Computed values

* orthorhombic V₃MnB₂ in Amm2: DFT (r2SCAN) mean atomic volume 10.3 Å^3/atom
* NiAs-type BaO in P6₃/mmc: DFT (r2SCAN) mean atomic volume 20.6 Å^3/atom
* antifluorite Cu₂Te: DFT (r2SCAN) mean atomic volume 19.1 Å^3/atom
* orthorhombic Cs₃InAs₂ in Ibam: r2SCAN+rVV10 mean atomic volume 39.4 Å^3/atom
* tetragonal TcMn₂P₂ in P4₂/nmc: DFT (r2SCAN) mean atomic volume 13.3 Å^3/atom
* CuMnCl4 in P21/c: r2SCAN+rVV10 mean atomic volume 20.9 Å^3/atom
* ZrVB4 in Cmmm: DFT (r2SCAN) mean atomic volume 9.2 Å^3/atom
* tetragonal TiVSn in I4/mmm: DFT (r2SCAN) mean atomic volume 17.7 Å^3/atom
* cubic Ba₃Zr₂Os₂O₁₂ in Pn3̄m: DFT (r2SCAN) mean atomic volume 14.1 Å^3/atom
* Y2MnS4 in Cmc21: r2SCAN+rVV10 mean atomic volume 21.3 Å^3/atom
* monoclinic Na₄P₂S₆ in C2/m: hybrid DFT (HSE06) mean atomic volume 23.1 Å^3/atom
* Co8O9 in P-31m: r2SCAN+U mean atomic volume 9.6 Å^3/atom
* cubic Rb₂NaFeF₆ in Fm3̄m: DFT (r2SCAN) mean atomic volume 15.0 Å^3/atom; vs measured: volume = 15.15 Å³/atom (293 K, diffraction)
* La2SeS2 in Pnma: hybrid DFT (HSE06) mean atomic volume 26.2 Å^3/atom
* triclinic B₂P₆S₁₂ in P1̄: r2SCAN+D4 mean atomic volume 22.7 Å^3/atom
* cubic K₂WBr₆ in Fm3̄m: DFT (PBE) mean atomic volume 33.3 Å^3/atom
* PdPt3S4 in P42/m: r2SCAN+rVV10 mean atomic volume 17.1 Å^3/atom
* orthorhombic CsNb₃O₂N₄ in Immm: r2SCAN+rVV10 mean atomic volume 16.0 Å^3/atom
* rhombohedral AlSiSe in R3̄m: r2SCAN+rVV10 mean atomic volume 23.4 Å^3/atom
* orthorhombic Na₃AlP₂ in Ibam: vdW-DF3-opt2 mean atomic volume 22.2 Å^3/atom; vs measured: volume = 22.63 Å³/atom (diffraction)
* triclinic TlMo₂Cl₇ in P1̄: r2SCAN+rVV10 mean atomic volume 23.5 Å^3/atom
* orthorhombic Cs₂PdBr₃Cl in Cmc2₁: r2SCAN+rVV10 mean atomic volume 34.6 Å^3/atom
* monoclinic RbAs in P2₁/c: r2SCAN+rVV10 mean atomic volume 33.4 Å^3/atom; vs measured: RbAs (P212121): volume = 34.27 Å³/atom (diffraction)
* monoclinic Sr₂ScRuO₆ in P2₁/m: DFT (r2SCAN) mean atomic volume 12.7 Å^3/atom
* tetragonal Th₂Pd₂Sn in P4/mbm: DFT (PBEsol) mean atomic volume 23.2 Å^3/atom
* cubic LiHfRhSn in F4̄3m: DFT (r2SCAN) mean atomic volume 16.4 Å^3/atom
* tetragonal ZrNi in I4/m, spin-restricted: DFT (PBE) mean atomic volume 16.5 Å^3/atom; vs measured: ZrNi (Cmcm): volume = 16.65 Å³/atom (diffraction)
* trigonal Rb₂FeO₄ in P3̄m1: r2SCAN+U mean atomic volume 19.1 Å^3/atom
* tetragonal CaAl₂S₄ in I4̄: r2SCAN+rVV10 mean atomic volume 22.5 Å^3/atom
* orthorhombic ReCoNi₂ in Pmmn: DFT (r2SCAN) mean atomic volume 11.4 Å^3/atom
* monoclinic Ba₇NbSi₂N₉ in P2₁/m: DFT (r2SCAN) mean atomic volume 19.1 Å^3/atom
* orthorhombic PdAg₂S in Cmcm: DFT (r2SCAN) mean atomic volume 17.4 Å^3/atom